Simulation summary

Q: What does DFT (PBEsol) give for antiperovskite ZnCNi₃?
A: The density ρ is 8.177 g/cm³, the average nearest-neighbor distance is 2.014 Å, the lattice parameter a is 3.720 Å and the average Zn-site bond length (12 nearest neighbors) is 2.630 Å.

Q: What does DFT (PBEsol) give for ScAlRh₂ in P4/mmm, no. 123?
A: The density ρ is 7.913 g/cm³, the average nearest-neighbor distance is 2.666 Å, the mean separation ⟨d⟩ between rhodium and its 12 closest neighbors is 2.787 Å and the mean separation ⟨d⟩ between aluminum and its 12 closest neighbors is 2.787 Å.

Measurements on WP (Pnma) find a density of 12.365 g/cm³ (X-ray).
Task: estimate the DFT (PBEsol) result for tungsten monophosphide in P6̄m2, no. 187.
Answer: density ρ 12.49 g/cm³, average nearest-neighbor distance 2.448 Å, lattice parameter a 3.212 Å, c 3.195 Å and average W-site bond length (6 nearest neighbors) 2.448 Å

Experiment gives PtAl (P213) a density of 12.8 g/cm³ (X-ray).
Q: What does DFT (PBEsol) give for PtAl in I4₁/amd, no. 141?
A: The density ρ is 12.83 g/cm³, the average nearest-neighbor distance is 2.607 Å, the lattice parameter a is 3.687 Å, the c is 8.461 Å and the average Al-site bond length (12 nearest neighbors) is 2.739 Å.

Q: What does DFT (PBEsol) give for AlBP₂ in R3m, no. 160?
A: The density ρ is 2.615 g/cm³, the average nearest-neighbor distance is 2.076 Å, the lattice parameter a is 3.505 Å, the c is 17.86 Å and the average Al-site bond length (4 nearest neighbors) is 2.290 Å.

Q: What does DFT (PBEsol) give for GeC7 in P-43m?
A: The density ρ is 4.593 g/cm³, the average nearest-neighbor distance is 1.644 Å, the lattice parameter a is 3.841 Å, the mean separation ⟨d⟩ between germanium and its 4 closest neighbors is 1.807 Å and the mean separation ⟨d⟩ between carbon and its 4 closest neighbors is 1.647 Å.

Experiment gives KAuF4 (I4/mcm) a density of 5.07 g/cm³ (KBrF4 type, powder, X-ray density) and a = 5.99, c = 11.38 Å (KBrF4 type, X-ray powder diffraction).
Task: estimate the DFT (PBEsol) result for KAuF4 in I4/mcm.
Answer: density ρ 5.028 g/cm³, average nearest-neighbor distance 2.063 Å, lattice parameter a 6.028 Å, c 11.35 Å and average Au-site bond length (4 nearest neighbors) 1.935 Å

Task: estimate the DFT (PBEsol) result for BAlSb₂ in R3m, no. 160.
Answer: density ρ 4.981 g/cm³, average nearest-neighbor distance 2.386 Å, lattice parameter a 4.001 Å, c 20.30 Å and average B-site bond length (4 nearest neighbors) 2.379 Å

Q: What does DFT (PBEsol) give for Rb3LiI4 in Pm-3m?
A: The density ρ is 3.594 g/cm³, the average nearest-neighbor distance is 3.544 Å, the lattice parameter a is 7.089 Å, the mean separation ⟨d⟩ between rubidium and its 6 closest neighbors is 3.544 Å and the mean separation ⟨d⟩ between lithium and its 6 closest neighbors is 3.544 Å.

Q: What does DFT (PBEsol) give for RuW₂MoC₄ in Pmm2, no. 25?
A: The density ρ is 12.63 g/cm³, the average nearest-neighbor distance is 2.165 Å, the lattice parameter a is 2.881 Å, the unit-cell edge length b is 5.601 Å, the c is 4.991 Å and the average Ru-site bond length (6 nearest neighbors) is 2.183 Å.

In the lab, CaNi2P2 (I4/mmm) shows a = 3.916, c = 9.363 Å.
Task: estimate the DFT (PBEsol) result for CaNi₂P₂ in I4/mmm, no. 139.
Answer: density ρ 5.278 g/cm³, average nearest-neighbor distance 2.397 Å, lattice parameter a 3.862 Å, c 9.258 Å and average Ca-site bond length (16 nearest neighbors) 2.988 Å

In the lab, NbSb2 (C2/m) shows a density of 8.22 g/cm³ (monoclinic) and a = 10.23, b = 3.63, c = 8.33 Å (powder, X-ray diffraction, on the paper's own axes).
Q: What does DFT (PBEsol) give for niobium diantimonide in C2/m, no. 12?
A: The density ρ is 8.405 g/cm³, the average nearest-neighbor distance is 2.840 Å, the lattice parameter a is 10.23 Å, the unit-cell edge length b is 3.614 Å, the c is 8.307 Å and the interaxial angle β in the conventional cell is 120.0 deg.